Calculated properties

- C6H10Cl4N4Pd (P-1): HISS calculated smallest direct gap 4.463 eV
- Pt4 Te1 (P-421c): HSEsol (remark: doubtful: the average over energy may be far from the value at the Fermi level itself, and can even change the other way) density of states within about 0.2 eV of the Fermi level 0.357 states/eV per atom
- Sc1 W5 (C2/m): DFT-PBEsol (remark: without LO-TO splitting) highest zone-center phonon 295 cm-1
- GdOCl (P4/nmm): DFT-r2SCAN largest spin moment on one atom 6.754 μB
- Ca2 Cd3 Cu2 (C2/m), +1.6% biaxial strain in the (001) plane: PET-OMat-S (machine-learned potential) volume 23 Å³/atom
- Al1 B1 N2 (Pca21), +3% biaxial strain in the (001) plane, other dimensions held: DFT (LDA) electron effective mass 0.62 m_e
- NiCO3 (R-3c), +2% uniaxial strain along [1-100]: DFT-r2SCAN (remark: not the ground state; doubtful) electron effective mass 3.00 m_e
- Cu7 Pd2 (P-31m): PET-OMat-S (machine-learned potential) lowest optical phonon at the zone centre (negative if imaginary) 88.36 cm⁻¹
- Al1 Ta4 W5 (P4/mmm), -1.2% biaxial strain in the (100) plane: DFT-PBEsol calculated band gap 0.0 eV
- Pb2 S4 Sn1 Zn1 (Pm), at 8 GPa: DFT-HSE06 longest distance from Pb to its first shell of neighbours 3.329 Å, change in volume -20.02 %
- Sr2NiO3Cl (P4/nmm): DFT-r2SCAN volume 15 Å³/atom
- Ba1 Sr1 Te2 (P4/mmm): TPSSh calculated band gap 2.3 eV
- Y3Sc3Al2N8 (R3m), -1.5% uniaxial strain along [1-100]: HISS calculated band gap 1.6 eV
- Al5 W1 (R32), -2% biaxial strain in the (10-10) plane: DFT-PBEsol density of states within about 0.2 eV of the Fermi level 0.248 states/eV per atom, energy relative to the unstrained cell 11.48 meV/atom, mean in-plane stress, positive in tension -6.078 GPa
- Cd2HfZrN4 (Imma), Imma order with 62% unlike pairs: DFT-HSE06 (remark: doubtful: it includes the strain energy of another functional's geometry) formation energy -0.7 eV/atom
- Mo4InAlC2 (P-6m2): PET-OMat-S (machine-learned potential) formation energy -0.1 eV/atom
- Fe2 Mn1 (Cmcm): MEAM (force field) volume 12 Å³/atom
- Ni1 O6 Sr2 Te1 (Immm), spins parallel: DFT-PBEsol largest spin moment on one atom 1.460 μB
- Cs4Au2PBi (Amm2): r2SCAN+rVV10 volume 39 Å³/atom
- Ga5 In1 P4 Sb2 (Pmm2): DFT-r2SCAN volume 24 Å³/atom
- Ir4 Sn1 Zn3 (I4/mmm): DFT-r2SCAN density 15.68 g/cm³, mean distance to the nearest neighbour 2.618 Å, lattice constant a 4.337 Å, lattice constant c 12.20 Å, mean distance from the Ir site to its 14 nearest neighbours 2.827 Å
- C18H12AgS12 (P-1): HSE06+D3(BJ) bulk modulus 16 GPa
- Al5 Ta1 Ti4 (P4/mmm), +0.8% biaxial strain in the (001) plane: DFT-r2SCAN lattice constant a 2.835 Å, lattice constant c 20.28 Å, density 5.168 g/cm³, mean distance to the nearest neighbour 2.835 Å, shortest distance from Ta to its first shell of neighbours 2.835 Å, longest distance from Ta to its first shell of neighbours 2.884 Å
- Ge (P43212), +1% biaxial strain in the (001) plane: DFT-PBEsol (remark: doubtful: the gap is so narrow that the bands may be inverted) electron effective mass 0.06 m_e [expt.: unstrained Ge (Fd-3m): electron mass = 0.12 mₑ (a conductivity mass)]